First-principles data

| compound | space group | case | theory | result | measured |
|---|---|---|---|---|---|
| Ta$_{2}$Sb$_{2}$SO | P-1, #2 | - | HSE06 | calculated band gap 0.00 eV | - |
| Ni | I4/mmm | - | optB88-vdW | volume 10.9 Å³/atom | Ni (Fm-3m): volume 10.94 Å³/atom (diffraction) |
| Nb3Cr | Immm | - | r²SCAN | density of states within about 0.2 eV of the Fermi level 1.030 states/eV per atom; mean Fermi velocity 4.137 10⁵ m/s; energy relative to the C2/m structure 1.27 meV/atom | - |
| Sr2MoO5 | I4mm | on the lattice of Ba2MoO5 | DD-r2SCANH | calculated smallest direct gap 6.449 eV | - |